SrAg2 (space group No. 74) / DFT (r2SCAN) / density ρ: 6.58 g/cm³ / atomization energy per atom: 2.80 eV/atom / total DOS at the Fermi energy: 0.345 per eV per atom
lithium metaperiodate (space group No. 82), spin polarization neglected / DFT (r2SCAN) / ΔH_f: -0.7 eV/atom
Zr3Ti3RuBi2 (space group No. 189) / DFT (r2SCAN) / ΔH_f: -0.4 eV/atom
TiVH4 (space group P4/mmm) / DFT (r2SCAN) / ΔH_f: -0.4 eV/atom
AgWO3(OH)·H2O (space group P21), gap: HSE06, wavelength: 589, thickness: 500 / an independent-particle absorption spectrum (r2SCAN+rVV10, shifted to HSE06's gap) / theoretical absorption onset relative to the band gap: 0.49 eV / refractive index n (λ = 589 nm): 2.14 / Δn(589 nm): 0.129
CsSnSe3 (space group No. 2) / hybrid DFT (HSE06) / theoretical E_g: 1.9 eV
GeSi2O6 (space group No. 144) / r2SCAN, of the electrons alone, at long wavelengths / refraction index: 1.597 / n_max − n_min: 0.013
TeO3 (space group Fd-3m) / DD-r2SCANH with spin-orbit coupling / theoretical E_g: 3.7 eV [expt.: TeO3 (R-3c): optical gap 3.1 eV (at an unstated temperature, by diffuse reflectance)]